Simulation summary

r2SCAN gives ZrMn2GaGe (space group I4mm) a V/N of 16 Å^3/atom.
r2SCAN+rVV10 gives LaYMn2As2Te2 (space group Pmm2) a V/N of 26 Å^3/atom.
r2SCAN+U predicts that NiCr3O6 (space group P21) has a V/N of 10 Å^3/atom.
r2SCAN predicts that Hf2GeO2 (space group C2/m) has a V/N of 14 Å^3/atom.
r2SCAN+rVV10 predicts that BiZn2RhO5 (space group Cm) has a V/N of 12 Å^3/atom.
r2SCAN+rVV10 predicts that SnSb2Se3S (space group P2_1/m) has a V/N of 27 Å^3/atom.
r2SCAN predicts that YZrIrO6 (space group P2_1/c) has a V/N of 12 Å^3/atom.
r2SCAN+rVV10 predicts that Zr2CO2 (space group C2/m) has a V/N of 13 Å^3/atom.
r2SCAN predicts that Co2NiPt (space group Cmcm) has a V/N of 12 Å^3/atom.
r2SCAN+rVV10 gives AuWSe3 (space group P21/m) a V/N of 22 Å^3/atom.
r2SCAN gives Pr2IrPt3 (space group P4_332) a V/N of 19 Å^3/atom.
r2SCAN gives Hf2Mn4Ga3C3 (space group Cmcm) a V/N of 13 Å^3/atom.
r2SCANh gives Cr2ReO6 (space group P42/mnm) a V/N of 10 Å^3/atom. In the lab, it shows a volume of 10.22 Å³/atom (diffraction).
HSE06 predicts that Ba4CoFeN4 (space group P2_1/m) has a V/N of 23 Å^3/atom.
r2SCAN+U+rVV10 gives K4W2OCl10 (space group I4/mmm) a V/N of 26 Å^3/atom. In experiments on K4W2OCl10 (I4/mmm), the volume is 26.40 Å³/atom (diffraction).
r2SCAN predicts that Mo3N2 (space group R-3m) has a V/N of 11 Å^3/atom.